Crystal; Symmetry; Case; Functional; Remark; Result; observed
MgSc4ON4; I4/m; -; DFT (r2SCAN); -; E_f -2.3 eV per atom; -
Cs12Ag2S5; I4/mmm; (105) surface; DFT (r2SCAN); perhaps lowered by a distortion; surface energy γ 0.1 J m⁻²; -
rhombohedral AlB₃C₃; R3̄c, #167; -; diffusion Monte Carlo on cohesion (with LDA's fixed nodes, against r²SCAN); -; ΔE_coh (DMC − DFT) -0.08 eV per atom; -
hexagonal Ni₂SbTe(112̄2) slab; P6̄m2, #187; no spin; DFT (r2SCAN); -; surface energy γ 0.7 J m⁻²; -
CuAl2PN4; I-42m; temperature: 300; Boltzmann equation in PET-MAD, on a structure that the potential relaxed and DFT didn't; -; "relative coherence contribution to the lattice thermal conductivity at room temperature (BTE, machine-learned potential) 0.68 %; Γ_4ph/Γ_total of heat-carrying modes (300 K, BTE, ML potential) 7.6 %; phonon mean-free-path at a normalised accumulated thermal conductivity of 0.5 at room temperature (Peierls–Boltzmann equation, ML interatomic potential) 149.5 nm; phonon thermal conductivity along a at room temperature from the BTE with MLIP force constants 27.14 W/(m K); b-axis lattice thermal conductivity at room temperature (machine-learned interatomic potential, phonon BTE) 27.14 W/(m K); lattice thermal conductivity along the c axis at room temperature (BTE, MLIP) 37.91 W/(m K)"; -
HgBe4Se5; Cc; -; r²SCAN+rVV10; -; net magnetic moment μ 0.0 μ_B/atom; -
FePd2Cu; P4/mmm; -; DFT (r2SCAN); -; "elastic shear modulus 64 GPa; Young's modulus 170 GPa"; -
monoclinic Ag₂CuPO₄; P2₁, #4; -; r²SCAN+rVV10; the magnetic order is undecided; net magnetic moment μ 0.1 μ_B/atom; -
ScGa3N4; Cm; -; DFT (r2SCAN); -; "crystallographic density D_x 5.59 g/cm3; energy relative to the most stable decomposition products 247 meV per atom; E_coh per atom 4.75 eV per atom"; -
CaBe5P4; P21/c; -; hybrid DFT (HSE06); -; calculated band gap 1.2 eV; -
full-Heusler Co₂TiSn; -; -; DFT (PBEsol); -; E_f -0.4 eV per atom; formation enthalpy -154 kJ/mol (powder, 298 K, high-temperature direct synthesis calorimetry)
monoclinic Nb₂V₄O₉(0 1 0) slab; Cc, #9; -; DFT (r2SCAN); -; surface energy γ 1.6 J m⁻²; -
cubic Cu₂ZnO₄; Fd3̄m, #227; -; r²SCAN+U; -; bulk modulus K 184 GPa; -
orthorhombic YCu₃As₂; Pmmn, #59; no spin; DFT (r2SCAN); -; "crystallographic density D_x 7.32 g/cm3; E_coh per atom 4.15 eV per atom; density of states at the Fermi level 0.235 per eV per atom"; -
TiVN2; P63/mmc; -; DFT (r2SCAN); -; volume per atom 9 Å3/atom; -
BiGaO3; C2/c; -; DFT (r2SCAN); -; calculated band gap 3.1 eV; -
tetragonal Ta₃Sb₄; I4/mmm, #139; -; r²SCAN+rVV10; -; net magnetic moment μ 0.0 μ_B/atom; -
tetragonal BaV₃Au; P4/nmm, #129; -; DFT (r2SCAN); -; "crystallographic density D_x 7.47 g/cm3; energy relative to the most stable decomposition products 54 meV per atom; E_coh per atom 4.16 eV per atom; density of states at the Fermi level 1.15 per eV per atom"; -
hexagonal Mg₂MoCr₃C₂; P6₃/mmc, #194; -; DFT (r2SCAN); -; E_f 0.1 eV per atom; -
orthorhombic Y₃AlN₄; Pca2₁, #29; -; DFT (r2SCAN); -; E_f -1.8 eV per atom; -
ScGaHfO5; P21/m; -; DFT (r2SCAN); -; volume per atom 12 Å3/atom; -
tetragonal Ni₄Pd₃Cu; P4mm, #99; -; DFT (r2SCAN); -; "crystallographic density D_x 10.31 g/cm3; energy relative to the most stable decomposition products 49 meV per atom; E_coh per atom 4.34 eV per atom; density of states at the Fermi level 0.87 per eV per atom"; -
ZrP2O5F4; P21/m; (101) surface; r²SCAN+rVV10; -; surface energy γ 0.1 J m⁻²; -
YbYI5; C2/m; -; r²SCAN+rVV10; -; volume per atom 38 Å3/atom; -